Simulation summary

* GeSi5 [I-4m2], -0.5% biaxial strain in the (110) plane: r2SCANh calculated direct gap E$_g$,dir 1.185 eV
* 2H-SiC [P6$_3$mc], uniaxially strained by -0.5% along [0001]: WC calculated direct gap E$_g$,dir 3.832 eV [experiment: unstrained SiC (cubic, F-43m): smallest direct gap = 6.0 eV (300 K)]
* NaH$_6$SO$_6$F [R3]: GGA-PBE (remark: doubtful) calculated direct gap E$_g$,dir 4.767 eV
* Al$_3$B$_4$N$_7$ [Cm], at p = 2 GPa: DFT-LDA calculated direct gap E$_g$,dir 3.140 eV
* ordered Cd$_{0.75}$Zn$_{0.25}$Se [Pm], uniaxially strained by +1.6% along [100]: HSE06@PBE calculated direct gap E$_g$,dir 1.431 eV
* Na2Zn3Te4 [P-43m], -0.5% biaxial strain in the (111) plane: HSE06@PBE calculated direct gap E$_g$,dir 1.892 eV
* HfPtS$_4$ [P2/m], +2.4% biaxial strain parallel to (100), zero out-of-plane strain: PBE+D3(BJ) calculated direct gap E$_g$,dir 0.974 eV
* cubic CsPbBr$_3$: GW (G0W0 from PBE) calculated direct gap E$_g$,dir 2.427 eV
* BaPbTi2O6 [Amm2]: HSE calculated direct gap E$_g$,dir 4.106 eV
* GeS$_2$ [P4$_2$/nmc]: B3LYP calculated direct gap E$_g$,dir 2.694 eV
* CsLiZnF$_4$ [P4/mmm], at p = 4 GPa: mBJ calculated direct gap E$_g$,dir 7.656 eV
* MgZn$_2$SSe$_2$ [P3m1]: GW (G0W0 from PBE) calculated direct gap E$_g$,dir 2.724 eV
* AgCuGa$_2$Se$_4$ [I$\bar{4}$]: TPSS calculated direct gap E$_g$,dir 0.268 eV
* HfSn$_3$O$_8$ [C222], at the lattice parameters of HfTi$_3$O$_8$: GGA-PBEsol calculated direct gap E$_g$,dir 3.711 eV
* SiO$_2$ [P6$_2$22], at p = 4 GPa: HSEsol calculated direct gap E$_g$,dir 7.620 eV [experiment: SiO2 (P42/mnm) at ambient pressure: optical gap = 8.75 eV (single crystal, 290 K, optical absorption threshold)]
* ordered LiTa$_{0.5}$Nb$_{0.5}$O$_3$ [R3], biaxially strained by +1.2% in the (0001) plane: HSE06@PBE calculated direct gap E$_g$,dir 5.441 eV